formula & symmetry & system & functional & result & measured \\
\hline
YCo$_{3}$Ti$_{2}$N$_{4}$ & C2/m, #12 & - & r²SCAN & formation enthalpy -1.06 eV per atom & - \\
Cu$_{2}$Hg$_{2}$SnSe$_{5}$ & P4/mmm, #123 & - & r2SCAN+rVV10 & magnetic moment per atom 0.00 μ_B/atom & - \\
Cd$_{17}$Br$_{32}$ & R-3m, #166 & - & HSE & computed band gap 1.64 eV & - \\
BAsO$_{3}$ & R3, #146 & - & r2SCAN+rVV10 & G 20 GPa; elastic modulus (E) 51 GPa & - \\
AuMoN & P21/m & - & r²SCAN & maximum magnetic moment on an individual atom 0.90 μ_B; μ$_{0M}$ 0.00 T; absolute value of the spin polarization at E$_{F}$ 0.00 %; energy by which FM order is favored over the best competing order -75 meV per magnetic atom & - \\
Be$_{4}$As$_{2}$S & P3m1, #156 & - & HSE & computed direct gap E$_{g}$^dir 2.67 eV & - \\
Fe$_{2}$ScSbS$_{5}$ & P2$_{1}$/m, #11 & - & r2SCAN+rVV10 & magnetic moment per atom 0.00 μ_B/atom & - \\
Bi & R-3m, #166 & - & r2SCAN+rVV10 & bulk modulus B 29 GPa & Bi (trigonal, R-3m): bulk modulus 32.5 GPa (single crystal, 300 K, Reuss value derived from single-crystal elastic constants) \\
Li16Cu8V7O28(PO4) & P1 & element: Li & r2SCAN+U & computed energy gap E$_{g}$ of the framework with all Li atoms removed 0.39 eV & - \\
Li$_{2}$B$_{3}$O$_{4}$N & Pm, #6 & - & r²SCAN & magnetic moment per atom 0.00 μ_B/atom & - \\
Bi$_{2}$TeSe$_{6}$ & R-3m, #166 & - & r2SCAN+rVV10 & formation enthalpy -0.14 eV per atom & - \\
G-La$_{2}$Si$_{2}$O$_{7}$ & P2$_{1}$/c, #14 & - & HSE & volume 14.4 A^3/atom & La2Si2O7 (P-1): volume 13.17 Å³/atom (diffraction) \\